Calculated properties

- alpha-Li3N, under biaxial strain of -2.4% in the (0001) plane: DFT (PBEsol) volume 10.4 A^3/atom [measured: unstrained Li3N (P6/mmm): volume = 11.36 Å³/atom (diffraction)]
- Sr2CaBr6 (C2/m), +0.75% strain applied along the [001] axis: HSE06+D3 volume 34.8 A^3/atom
- AgSb2PSe2 (I-4m2): PET-OMat-S (machine-learned potential) (remark: doubtful: it relaxed to a cell whose proportions differ from the given one's by over 8%) volume 29.3 A^3/atom
- Co2B (I4/mcm): PET-OMat-S (machine-learned potential) volume 8.7 A^3/atom [measured: volume = 8.85 Å³/atom (diffraction)]
- Zr2TiWSi4 (Pm), under biaxial strain of +2.25% in the (001) plane: PET-OMat-S (machine-learned potential) volume 16.5 A^3/atom
- Ga6NP5 (P3m1): SCAN+rVV10 volume 18.6 A^3/atom
- Al4Zr2C5 (R-3m), +1.5% uniaxial strain along [1-100]: DFT (PBEsol) volume 12.0 A^3/atom [measured: unstrained Al4Zr2C5 (R3m): volume = 11.86 Å³/atom (diffraction)]
- ZnAc2O4 (I4/mmm), under biaxial strain of -0.5% in the (001) plane: MACE-MPA-0+D3(BJ) (machine-learned potential) volume 14.3 A^3/atom